A two-dimensional crystal of TiS₂ (parallel-stacked bilayer, S on top of Ti) was studied in vdW-DF2, where its IP equals 6.15 eV.
A two-dimensional crystal of ZrSeTe was studied in r2SCAN (remark: doubtful: it includes the strain energy of another functional's geometry), where its E_form equals -1.30 eV/atom.
Within SevenNet-l3i5 (machine-learned potential), GaAlO₃ (space group No. 8) is found to have a volume of 10.3 Å^3/atom.
face-centered cubic Pt was studied in LDA, where its DOS within ~0.4 eV of E_F equals 1.497 states/eV per atom, its Drude plasma energy ħω_p averaged over directions equals 8.853 eV and its mean ρ_0 × λ over crystal directions equals 3.447 10⁻¹⁶ Ω m². When it is measured, the plasma energy is 5.15 eV (Drude fit by eye to infrared optical constants).
La2ScAlO6 (space group P4/mmm) (1 + 1 superlattice) was studied in SevenNet-0 (machine-learned potential), where its volume equals 12.3 Å^3/atom.
Within PBEsol, ordered Ta₀.₅Nb₀.₅SiC₂ (space group No. 156) ((2,2) superlattice) is found to have an E_form of 0.13 eV/atom.
Within r2SCAN, Ti2InN (space group P63/mmc) is found to have an E_form of -1.23 eV/atom.
A sheet of TiSe2 was studied in LDA, where its DOS within ~0.2 eV of E_F equals 0.312 states/eV per atom.